DFT results

formula	symmetry	case	functional	remark	result	lab value
Pb2 S4 Se1 Zn3	Imm2, No. 44	-	DFT (PBE)	-	volume 26.7 Å3/atom	-
Mo3 N7 W4	P-6m2, No. 187	+2.4% (11-20) biaxial strain	DFT (PBEsol)	-	electronic density of states near the Fermi level (within about 0.4 eV) 0.565 states/eV per atom; strain energy 27.15 meV atom⁻¹; mean biaxial stress (tension positive) 17.47 GPa	-
β-trilithium phosphate	Pmn21, No. 31	+1.5% (100) biaxial strain	DFT (PBE)	-	theoretical band gap 5.80 eV	unstrained Li3PO4 (γ, Pnma): band gap 8.0 eV (single crystal)
Ag1 Ga1 Se1 Te1	P4/mmm, No. 123	-	DFT (PBE)	-	mass density 6.845 g/cc; mean nearest-neighbor separation 2.855 Å; a-axis lattice constant 4.038 Å; lattice constant c 5.717 Å; average of the 6 shortest interatomic distances from the Ag site 2.856 Å	-
BYNO (Ba2YNbO6)	Fm-3m, No. 225	(001) plane strained biaxially by +1.5%, remaining dimensions unchanged	DFT (PBEsol)	doubtful	effective mass of electrons 0.69 mₑ	-
wurtzite silicon carbide	-	uniaxial strain ε = -2.25% along [11-20]	GLLB-SC	-	effective mass of electrons 0.37 mₑ	unstrained SiC (alpha, wurtzite, P63mc): electron mass 0.6 m_e (300 K)
MgZn4O5	R3m	-1.5% biaxial strain in the (0001) plane	DFT (LDA)	-	volume 11.4 Å3/atom	-
marcasite-type ruthenium diantimonide	Pnnm, No. 58	-	PET-MAD-S 1.6 (machine-learned potential)	-	ΔHf -0.28 eV/atom	formation enthalpy -50.4 kJ/mol, or -0.174 eV per atom (give or take 0.016, by direct synthesis calorimetry)
α-titanium	P63/mmc, No. 194	-	DFT (PBE)	-	lowest ω_opt(Γ) (< 0 if imaginary) 132.4 cm-1	-
bcc molybdenum	-	-	DFT (PBE)	-	second-order elastic constant C44 102.4 GPa; νH 0.299; isotropic aggregate VP 6.451 km/s; transverse sound velocity vt of the polycrystalline aggregate 3.453 km/s; Debye temperature from elastic constants 457.6 K	C44 110 GPa (bcc), Poisson's ratio 0.321 (bcc, 293 K), longitudinal speed of sound 6250 m/s, or 6.25 km/s (bcc), transverse speed of sound 3350 m/s (298 K), Debye temperature 450 K (low-temperature value)
Ca2AlSb	Amm2	-	DFT (LDA)	-	ΔHf -0.67 eV/atom	-
Pb2SnTiO6	P4mm	-	GW (G₀W₀@PBE)	-	theoretical smallest valence-to-conduction band gap at the same k-point 3.357 eV	-
SbFeO3	R3c	-	HSE03	-	net spin moment 0.00 μB/atom	-
TaVS2Se2	-	sheet, on the lattice of TaNbS2Se2	hybrid DFT (HSE06)	-	theoretical band gap 0.00 eV	-
S8 Ti5 Tl1	C2/m, No. 12	+2.4% (001) biaxial strain	GFN1-xTB (tight binding)	-	electronic density of states near the Fermi level (within about 0.4 eV) 2.275 states/eV per atom; strain energy 5.418 meV atom⁻¹; mean biaxial stress (tension positive) 1.806 GPa	-
ordered Sb2S1.5Te1.5	Immm, No. 71	-	DFT (LDA)	-	a-axis lattice constant 3.802 Å; b-axis length 5.928 Å; lattice constant c 22.72 Å; mass density 6.263 g/cc; mean nearest-neighbor separation 2.820 Å	-